Calculated properties

Within PBEsol, FeCoPtNi [Pmmm, no. 47] (+2.4% biaxial strain in the (010) plane, other dimensions held) is found to have a density of states within about 0.2 eV of the Fermi level of 0.760 states/eV per atom, a mean Fermi velocity of 3.530 10⁵ m/s, a spin polarisation near the Fermi level of -48.84 %, a largest spin moment on one atom of 2.907 μB, an energy relative to the unstrained cell of 20.09 meV/atom and a mean in-plane stress, positive in tension of 10.73 GPa.
CaCoNiP2 [I-4m2, no. 119] (+2.4% uniaxial strain along [001]) was studied in PBE, where its density of states within about 0.2 eV of the Fermi level equals 0.692 states/eV per atom, its spin polarisation near the Fermi level equals -34.13 % and its largest spin moment on one atom equals 0.645 μB.
Sr2RuO2S2 [Imm2, no. 44] (+2% biaxial strain in the (001) plane, other dimensions held) was studied in r²SCAN (remark: doubtful: the average over energy may be far from the value at the Fermi level itself, and can even change the other way), where its density of states within about 0.2 eV of the Fermi level equals 0.511 states/eV per atom.
A two-dimensional (2D) nanosheet of Ge2N2Te was studied in PW91 (remark: doubtful), where its density of states within about 0.2 eV of the Fermi level equals 0.562 states/eV per atom.
niggliite (PtSn) was studied in r²SCAN, where its density of states within about 0.2 eV of the Fermi level equals 0.350 states/eV per atom and its mean Fermi velocity equals 10.15 10⁵ m/s.
RuCuAl2 [P4/mmm] (-1% biaxial strain in the (100) plane) was studied in PBEsol, where its density of states within about 0.2 eV of the Fermi level equals 0.300 states/eV per atom, its mean Fermi velocity equals 6.553 10⁵ m/s, its energy relative to the unstrained cell equals 1.998 meV/atom and its mean in-plane stress, positive in tension equals -2.518 GPa.
ReNi2Zn [Pmmm, no. 47] (on the lattice of MnNi2Zn) was studied in r²SCAN, where its density of states within about 0.2 eV of the Fermi level equals 0.902 states/eV per atom and its mean Fermi velocity equals 2.943 10⁵ m/s.
Mg2CeLa [Fm-3m, no. 225] (-0.5% biaxial strain in the (001) plane) was studied in PBEsol (remark: doubtful), where its density of states within about 0.2 eV of the Fermi level equals 2.595 states/eV per atom and its spin polarisation near the Fermi level equals 58.31 %.
BiTaSe4 [Cm, no. 8] (on the lattice of BiVSe4) was studied in SCAN, where its density of states within about 0.2 eV of the Fermi level equals 0.254 states/eV per atom.
HfCrN2 [P-6m2, no. 187] was studied in PBEsol (remark: doubtful), where its density of states within about 0.2 eV of the Fermi level equals 0.409 states/eV per atom.
TaZr2NbSi4 [Pmmm, no. 47] was studied in PBEsol, where its density of states within about 0.2 eV of the Fermi level equals 0.531 states/eV per atom.
VHfCN [P4/mmm] was studied in PBEsol, where its density of states within about 0.2 eV of the Fermi level equals 0.613 states/eV per atom, its mean Fermi velocity equals 4.455 10⁵ m/s, its spin polarisation near the Fermi level equals 6.16 %, its shear modulus (Hill average) equals 189.2 GPa, its Young's modulus (Hill average) equals 463.2 GPa and its elastic constant C11 equals 483.8 GPa.
Within PBEsol, Co3Pd3Sb2 [P4mm, no. 99] is found to have a density of states within about 0.2 eV of the Fermi level of 0.735 states/eV per atom, a spin polarisation near the Fermi level of -37.52 % and a largest spin moment on one atom of 1.162 μB.
When Ti (P63/mmc) is measured, the shear modulus is 46 GPa (ultrasonic pulse-echo) and the Young's modulus is 120 GPa (polycrystal, 99.4 wt.% purity). Ti [Fm-3m] was studied in revPBE, where its density of states within about 0.2 eV of the Fermi level equals 1.765 states/eV per atom, its mean Fermi velocity equals 3.258 10⁵ m/s, its shear modulus (Hill average) equals 37.23 GPa, its Young's modulus (Hill average) equals 99.87 GPa, its elastic constant C11 equals 129.9 GPa and its elastic constant C12 equals 92.40 GPa.
Within r²SCAN, CeMo2CSi2 [P4/mmm, no. 123] (+1.5% biaxial strain in the (110) plane) (remark: doubtful) is found to have a density of states within about 0.2 eV of the Fermi level of 0.740 states/eV per atom.
ZrV2Nb2N5 [Imm2] was studied in PBEsol, where its density of states within about 0.2 eV of the Fermi level equals 0.559 states/eV per atom.